tetragonal lanthanum niobate was studied in DFT (PBEsol), where its average volume per atom equals 13.8 Å³ per atom. In experiments on LaNbO4 (C2/c), the volume is 13.85 Å³/atom (diffraction).

Within rigid-ion Morse (force field), trigonal Ge3O8Si [P3] is found to have an average volume per atom of 19.6 Å³ per atom.

Within DFT (PBE), monoclinic Ba2Co2Hf2Mg3 [P2/m] is found to have an average volume per atom of 25.2 Å³ per atom.

Within r2SCAN meta-GGA, CoNiTi2O6 [R3] (remark: not the ground state) is found to have an average volume per atom of 10.1 Å³ per atom.

Within r2SCAN+rVV10, CdI2-type iron(II) bromide is found to have an average volume per atom of 24.6 Å³ per atom. Measurements on FeBr2 (P-3m1) find a volume of 25.63 Å³/atom (293 K, diffraction).

Within DFT (PBEsol), hexagonal Ge2Pt6Si [P-6] is found to have an average volume per atom of 14.9 Å³ per atom.

Within DFT (PBE), orthorhombic AlGaN2 [Pmn21] is found to have an average volume per atom of 11.2 Å³ per atom.

3C-gallium phosphide was studied in MS2, where its average volume per atom equals 20.7 Å³ per atom. In the lab, it shows a volume of 20.24 Å³/atom (diffraction).